At the PET-OMAD-S (machine-learned potential) level, the Ru_{Ti}⁰ defect (site 2 of 4) in tetragonal Ru2 Ti3 (P4/mmm, No. 123) (Ru-rich limit, 40-atom supercell) shows an E_form of -1.98 eV.
At the PET-OMAD-S (machine-learned potential) level, the La_{Y} defect (next to 2 Al, 10 Y and 1 Zn) in triclinic Al2 Y8 Zn1 (P1̄, No. 2) (substitution level 1/24) shows an energy of substitution of 0.17 eV.
At the PET-OMat-S (machine-learned potential) level, Hf4InC2Sb (P-6m2) shows an elastic stiffness c44 of 77.85 GPa, a Voigt-Reuss-Hill Poisson ratio ν_VRH of 0.263, a speed of sound (longitudinal, polycrystalline) of 4.488 km/s, a polycrystalline transverse sound velocity of 2.545 km/s and a θD from elastic constants of 323.6 K.
At the DFT-r2SCAN level, monoclinic Hf3 Si8 Ti5 (Pm, No. 6) shows an electronic DOS in a window of about ±0.4 eV centered on the Fermi energy of 0.341 states/eV per atom.
According to DFT (LDA), monoclinic Ga2 Se1 Te2 (Cc, No. 9) (remark: doubtful: it includes the strain energy of another functional's geometry) has a formation energy per atom of -0.34 eV/atom.
According to r²SCAN0, orthorhombic Cd3 Hg1 S2 Se1 Te1 (Amm2, No. 38) has a theoretical Eg of 1.62 eV.
According to OFR2, cubic Cr1 Ga1 Ru1 V1 (F4̄3m, No. 216) (remark: doubtful) has an electronic DOS in a window of about ±0.2 eV centered on the Fermi energy of 0.635 states/eV per atom, an avg. Fermi velocity vF of 2.398 10⁵ m/s, a DOS spin polarization near EF of -89.00 % and a maximum local spin moment of 2.372 μB.
According to DFT-PBEsol, Mn2Ga (Fmmm) has an average volume per atom of 12.6 Å^3/atom.
According to r²SCAN+rVV10, S substituting for O (next to 2 Zr) in Ruddlesden-Popper Ba2ZrO4 (I4/mmm) (1 in 20) has a theoretical widest band gap in the vicinity of the Fermi level of 3.287 eV and a theoretical ε(lowest unoccupied) − ε(highest occupied) of 3.287 eV.
According to r²SCAN+rVV10, monoclinic Ba1 Cr1 Cu1 Te3 (P2₁/m, No. 11) (remark: doubtful: it includes the strain energy of another functional's geometry) has a formation energy per atom of -0.89 eV/atom.
At the MACE-MPA-0 (machine-learned potential) level, the Vac_{O}⁰ defect (site 3 of 3) in trigonal Cd1 O6 Zn5 (P31m, No. 157) (vs. pure elements, 36 atoms/cell) shows an E_form of 3.95 eV.
According to DFT-PBEsol, rhombohedral As1 Bi1 Hg1 (R3m, No. 160) has a lowest Γ-point phonon frequency excluding acoustic modes (imaginary reported as negative) of 49.79 cm⁻¹.
According to optPBE-vdW, La substituting for Ta in A15 Ta3Au (Pm-3n) (1 in 24) has an electronic DOS in a window of about ±0.4 eV centered on the Fermi energy of 1.035 states/eV per atom.
According to r²SCAN+SOC, Cd substituting for Zn (next to 1 Rh, 9 Ti and 4 Zn) in Ti3RhZn2 (P4mm) (1 in 8) has an electronic DOS in a window of about ±0.4 eV centered on the Fermi energy of 0.688 states/eV per atom.
According to DFT-HSE06, the S_{O} defect (4-fold site) in orthorhombic Bi1 Mg2 O6 P1 (Cmcm, No. 63) (substitution level 1/24) has a lattice constant a of 7.910 Å, a cell length b of 12.15 Å, a lattice parameter c of 5.363 Å, an average nearest-neighbor distance at the 4-coordinate dopant site of 2.453 Å and a volumetric strain based on volume per atom of 4.086 %.
According to r²SCAN+D3(BJ), Sc3Hf2NbN6 (C2/m) (remark: doubtful: it includes the strain energy of another functional's geometry) has a formation energy per atom of -2.07 eV/atom.
According to DFT-HSE06, a (110) film of Bi1 Ga1 Hf2 Pt2 (thickness ~9 Å, P replacing the outermost Bi atoms) has a work function Φ of 4.19 eV.
At the DFT-r2SCAN level, rhombohedral C6 Ca1(101̄0) (R3̄m, No. 166) (3.7 Å thick layer) shows an average distance from each atom to its closest neighbor of 1.517 Å, a height difference between the highest and lowest nuclei in the film of 5.010 Å and a shortest interatomic distance of 1.279 Å.
According to DFT-PBEsol, the (100) surface of BaAuSn (Imm2) (9.9 Å film) has a surface energy σ of 0.75 J/m².
At the HISS level, the (100) surface of NbSiC2 (Pmn21) (6.3 Å film) shows a theoretical minimum direct band gap of 0.803 eV.
At the DFT-r2SCAN level, the S_{Se} defect in cubic Bi2 Ni3 Se2 (I2₁3, No. 199) (substitution level 1/8) shows a lattice constant a of 8.139 Å, an average nearest-neighbor distance at the 3-coordinate dopant site of 2.148 Å and a volumetric strain based on volume per atom of -0.684 %.
At the vdW-DF3-opt1 level, kotulskite (palladium monotelluride) (P6₃/mmc, No. 194) shows an average volume per atom of 21.4 Å^3/atom. Experiment gives it a volume of 21.17 Å³/atom (diffraction).
According to DFT-HSE06, orthorhombic Ir1 S1 Sb1(100) (Pca2₁, No. 29) (12.1 Å thick layer) has an E_vac − E_VBM of 5.29 eV.
At the DFT-PBEsol level, cubic Ag4 Al3 Cu4 Ga1 Ti4 (P4̄3m, No. 215) shows an average volume per atom of 14.7 Å^3/atom.
According to DFT-PBEsol, the Oᵢ⁰ defect in monoclinic Ge1 Si1 Sn2 (Cm, No. 8) (calculated in a cell of 24 atoms) has a maximum host-atom displacement of 0.656 Å.
At the r²SCAN+SOC level, Sn substituting for Si in CaZnSi (P63/mmc) (12.5% Sn) shows an electronic DOS in a window of about ±0.4 eV centered on the Fermi energy of 0.253 states/eV per atom.
At the GFN1-xTB (tight binding) level, the O_{Se} defect in 2H-niobium(IV) selenide (P6₃/mmc, No. 194) (substitution level 1/16) (remark: doubtful: it relaxed to a cell whose proportions differ from the given one's by over 8%) shows an electronic DOS in a window of about ±0.4 eV centered on the Fermi energy of 1.125 states/eV per atom.
According to PBEsol+DMFT, the Zn_{Ga} defect in monoclinic Fe5 Ga1 (C2/m, No. 12) (substitution level 1/4) has a largest paramagnetic-state d-shell local moment at long times of 2.222 μB and a max. d-shell μ_inst of 2.563 μB.
At the DFT-PBEsol level, the Vac_{Sb}⁰ defect in cubic Sb3 Sr4 (I4̄3d, No. 220) (Sr-rich limit, 28-atom supercell) shows an E_form of -1.71 eV.
According to DFT-HSE06, monoclinic Cu1 Ga5 Pd6(001) (P2/m, No. 10) (12.3 Å thick layer) has a work function Φ of 4.73 eV.
According to DFT-r2SCAN, the Si_{Rh}⁰ defect in rhombohedral Rh3 Si1 Zr2 (R3̄m, No. 166) (calculated in a cell of 24 atoms) has an electronic DOS in a window of about ±0.4 eV centered on the Fermi energy of 0.692 states/eV per atom.
According to DFT-PBEsol, the Cl_{Se} defect in tetragonal Ca1 La2 Se4 (I4̄2d, No. 122) (substitution level 1/16) has an energy of substitution of 0.17 eV.